Simulation summary

MgZnO₂ (space group R-3m, rhombohedral) (temperature: 300) was studied in Boltzmann equation in r2SCAN, where its average lattice thermal conductivity at 300 K from the Boltzmann transport equation with r2SCAN equals 11.51 W m⁻¹ K⁻¹, its lattice thermal conductivity along the least conductive direction at 300 K (r2SCAN) equals 10.0 W m⁻¹ K⁻¹, its max/min LTC anisotropy at 300 K (DFT-r2SCAN + BTE) equals 1.23, its mean phonon Γ/ω at 300 K (r2SCAN BTE) equals 2.80 % and its proportion of κ_L due to wave-like phonon tunnelling at 300 K (Boltzmann equation, r2SCAN) equals 4.00 %.

AgIn₅Se₈ (space group P-42m, tetragonal) was studied in PBEsol, with HSE06's band energies, where its μ(m*_DOS/m_0)^(3/2) for holes equals 52 cm²/Vs and its μ_h ⊥ c (tetragonal, trigonal or hexagonal) equals 6 cm²/Vs.

Within r²SCAN, the (010) surface of ZnMnO2 (space group Pmn21) is found to have a γ_surf of 1.5 J/m2.

Within perturbation theory (r2SCAN), Ag₂Te₁₇ (space group C2, monoclinic) (temperature: 600, bands: hse06, carriers: electrons, doping: 19) is found to have an electronic dielectric constant supplied to AMSET of 27.7.

Zr₂BeBN (space group R-3m, rhombohedral) was studied in r²SCAN, where its net magnetization equals 0.0 μ_B/atom.

Within r²SCAN, MnCo₃ (space group P4/mmm, tetragonal) is found to have a ρ of 8.35 g/cm³, an energy above the lowest-energy combination of other phases of -12 meV atom⁻¹, a cohesive energy of 4.48 eV/atom and an electronic DOS g(E_F) of 0.47 per eV per atom.

Within r²SCAN, SiB2O5 (space group C2) is found to have a V/N of 10 A^3/atom.

Within r2SCAN+U, MgMnTeO₆ (space group P312, trigonal) is found to have a V/N of 11 A^3/atom.

Within r²SCAN, the (1-10) surface of CaLa2Th(BO3)4 (space group P-1) is found to have a γ_surf of 0.8 J/m2.

Within r2SCAN+U, Zn₆NiO₈ (space group Fm-3m, cubic) is found to have a ρ of 6.37 g/cm³.

Within AMSET without the carriers' screening of phonons (r2SCAN's bands fitted to HSE06's, with spin-orbit coupling), Ge2SeS (space group Pmc21) (temperature: 900, bands: hse06, carriers: electrons, doping: 19) is found to have an n-type carrier mobility at 900 K computed with AMSET of 17 cm²/Vs, a μ_e (AMSET, 900 K, second-best axis) of 16 cm²/Vs, a fraction of electron scattering due to polar phonons in the pure crystal at 900 K of 79 %, a Fröhlich scattering rate for electrons in the pristine material at 900 K of 165.0 per ps, an AMSET-calculated mobility at 900 K for an electron concentration of 10¹⁹ cm⁻³ of 16 cm²/Vs and an electrical conductivity at an electron concentration of 10¹⁹ cm⁻³ and 900 K (AMSET) of 26 S/cm.

NaBiO₂ (space group C2/c, monoclinic) was studied in r²SCAN, where its ρ equals 7.06 g/cm³, its energy above the lowest-energy combination of other phases equals -19 meV atom⁻¹ and its cohesive energy equals 3.74 eV/atom.

Within strained cells' stresses (r2SCAN+rVV10), alpha-As₂Te₃ (space group C2/m, monoclinic) (temperature: 300, carriers: holes, doping: 19) is found to have a longitudinal elastic constant c_l (input to AMSET) of 51 GPa.

Within r²SCAN, AgBr₂ (space group P4/nmm, tetragonal) is found to have a lowest principal plasma energy of 0.03 eV, a principal plasma energy ratio ħω_p,mid/ħω_p,max of 1, an α_sol (flat surface) of 42 %, a visible light transmission (VLT) at 10 nm film thickness of 96 %, a localized surface plasmon resonance quality factor −ε_1/ε_2 at 633 nm of 4.98 and a reflectance R at λ = 633 nm of 65 %.

Sr₆Ni₅O₁₅ (space group R32, rhombohedral) was studied in r2SCAN+U, where its E-modulus equals 145 GPa.

Within r2SCAN+rVV10, Tl₂PdAs₄Se₈ (space group P-1, triclinic) is found to have a bulk modulus K of 24 GPa.

ScMo(BO₃)₂ (space group R-3, rhombohedral) (temperature: 300) was studied in Boltzmann equation in r2SCAN, where its mean phonon Γ/ω at 300 K (r2SCAN BTE) equals 0.76 % and its proportion of κ_L due to wave-like phonon tunnelling at 300 K (Boltzmann equation, r2SCAN) equals 1.44 %.

Within r2SCAN+rVV10, bismoclite (BiOCl) (temperature: 300) is found to have a lattice thermal conductivity along the c axis at 300 K (BTE, r2SCAN) of 1.40 W m⁻¹ K⁻¹. Experiment gives it a thermal conductivity of 1.2 W/(m K) (polycrystal, in the basal plane, 295 K).

Within r2SCAN+rVV10, KAl₃SnP₄ (space group P3m1, trigonal) is found to have a ΔH_f of -0.6 eV/atom.

ZnNi₃O₇ (space group R-3, rhombohedral) was studied in HSE, where its computed direct band gap equals 2.70 eV.

A (001)-oriented surface of CsLiWO₄ (space group I-4, tetragonal) was studied in r²SCAN (remark: perhaps lowered by a distortion), where its γ_surf equals 0.4 J/m2.

Within r2SCAN+rVV10, Nb₂NiSe₆ (space group P-3m1, trigonal) (remark: the magnetic order is undecided) is found to have a net magnetization of 0.0 μ_B/atom.

Within r2SCAN+rVV10, CaSn₃Ge₄Te₈ (space group Cm, monoclinic) is found to have a ρ of 6.04 g/cm³ and a cohesive energy of 3.38 eV/atom.

Within r²SCAN, LiHfPdIn (space group F-43m) is found to have a ΔH_f of -0.6 eV/atom.

rock-salt TiC was studied in linear response in r2SCAN, where its dimensionless e-ph coupling constant equals 0.21.

Within r²SCAN, MgMo₅O₈ (space group P2₁/c, monoclinic) is found to have a modulus of rigidity of 84 GPa and an E-modulus of 215 GPa.

LiVO₃ (space group R3c, rhombohedral) was studied in r2SCAN+rVV10, where its ρ equals 3.78 g/cm³, its energy above the lowest-energy combination of other phases equals 17 meV atom⁻¹ and its cohesive energy equals 5.57 eV/atom. In the lab, LiVO3 (monoclinic, C2/c) shows a density of 3.0005 g/cm³.

Within an index that was given by hand, orthorhombic ZnSnN2 (space group Pna21) (gap: HSE06, wavelength: 193, period: 100, width: 30, height: 150) (remark: with an index that was given by hand) is found to have a wire-grid polarizer extinction ratio at 193 nm of 46.1 dB, a wire grid polarizer transmission (193 nm) of 28 %, an index of refraction of the film at 193 nm of 2.24 and an optical constant k of the film at 193 nm of 1.12.

Cs₄Hg₃Zn₃Si₂Se₁₂ (space group C2/c, monoclinic) was studied in r²SCAN, where its V/N equals 31 A^3/atom.

Fe₃Ga₂Si₃ (space group P-1, triclinic) (temperature: 300) was studied in Boltzmann equation in PET-MAD, on a structure that the potential relaxed and DFT didn't, where its direction-averaged lattice thermal conductivity at 300 K from the phonon BTE with a machine-learning interatomic potential equals 6.90 W m⁻¹ K⁻¹, its largest principal value of the lattice thermal conductivity tensor at 300 K (machine learning interatomic potential, phonon BTE) equals 7.63 W m⁻¹ K⁻¹, its Boltzmann-transport lattice thermal conductivity κ_l along the poorest-conducting direction at 300 K from a machine-learned force field equals 5.95 W m⁻¹ K⁻¹, its lattice thermal conductivity anisotropy ratio κ_max/κ_min at 300 K (BTE, machine-learned potential) equals 1.28, its mean phonon thermal conductivity κ_ph at 300 K for isotopically pure material (Boltzmann transport, machine-learned force field) equals 7.00 W m⁻¹ K⁻¹ and its mean ratio of phonon linewidth to phonon frequency at 300 K from the Boltzmann equation with MLIP force constants equals 0.96 %.

monoclinic NaSbS2 (space group C2/c) was studied in r²SCAN, where its V/N equals 24 A^3/atom. Measurements on NaSbS2 (P-1) find a volume of 23.95 Å³/atom (diffraction).

A (10-10)-oriented surface of Hf₅Si₃B (space group P6₃/mcm, hexagonal) was studied in GGA-PBEsol, where its γ_surf equals 2.0 J/m2.